Simulation summary

- MgCoGe (P4/nmm), -0.75% biaxial strain in the (001) plane: PET-OMAD-S (machine-learned potential) volume 14.9 Å³/atom
- ordered Ga$_{0.5}$Al$_{0.5}$BN$_{2}$ (Pm): DFT (PBEsol) volume 8.2 Å³/atom
- CaY$_{2}$SnO$_{6}$ (R3), +1.5% (10$\bar{1}$0) biaxial strain: MACE-MPA-0 (machine-learned potential) volume 14.6 Å³/atom
- ZnP$_{2}$ (zinc diphosphide) (I4$_{1}$22): DFT (PBEsol) volume 17.9 Å³/atom; vs measured: ZnP2 (P43212): volume = 19.82 Å³/atom (diffraction)
- ordered SrRu$_{2}$GeAs$_{0.5}$P$_{0.5}$ (Amm2), -2% (100) biaxial strain: DFT (PBEsol) volume 17.7 Å³/atom
- ZrPdNiAl (F-43m): DFT (PBEsol) volume 15.2 Å³/atom
- ordered Hg$_{0.5}$Cd$_{0.5}$Se$_{0.75}$Te$_{0.25}$ (Pm), -1.5% (100) biaxial strain: Stillinger-Weber (force field) volume 28.8 Å³/atom
- HfCuSn (P$\bar{6}$m2): optB88-vdW volume 18.7 Å³/atom
- Ti$_{3}$WPd$_{2}$ (Cmmm): SG4 volume 15.3 Å³/atom
- Ge$_{3}$C (P$\bar{3}$m1): GFN1-xTB (tight binding) volume 19.1 Å³/atom
- WNbSiN (Pmm2): r²SCAN+D3(BJ)-ATM volume 13.1 Å³/atom
- Mg2AlGa3O8 (R-3m): N12-SX volume 10.1 Å³/atom
- TiZrCu (I4mm): MACE-MPA-0 (machine-learned potential) volume 17.4 Å³/atom
- HgMn$_{3}$SeTe$_{3}$ (P3m1): DFT (PBEsol) (remark: not the ground state) volume 29.7 Å³/atom
- YMn₂In (R3m): DFT (PBEsol) (remark: doubtful) volume 19.3 Å³/atom
- NaCdPTe$_{4}$ (I$\bar{4}$): r2SCAN meta-GGA volume 38.1 Å³/atom